tetragonal AgGaGeSe4 [I-4] by HSE06 -> theoretical E_g^dir 2.22 eV, theoretical energy gap including spin-orbit interaction 2.09 eV; vs measured: Ag0.5Ga0.5Ge0.5Se2 (alloy, I-42d): band gap 1.85 eV (optical absorption), band gap 1.86 eV
Cu3V2O8 [P-1] by HSE06 -> theoretical E_g^dir 3.48 eV, density 4.20 g/cm3, E_hull (compound itself excluded from the hull) 6 meV atom⁻¹; vs measured: density 4.5 g/cm³ (mcbirneyite, calculated from X-ray cell)
RbTlSiS3 [C2/m] by HSE06 -> theoretical E_g^dir 3.74 eV, theoretical energy gap including spin-orbit interaction 3.29 eV, density 3.82 g/cm3, E_hull (compound itself excluded from the hull) -11 meV atom⁻¹
tetragonal Cs2CaCl4 [I4/mmm] by HSE06 -> theoretical E_g^dir 6.53 eV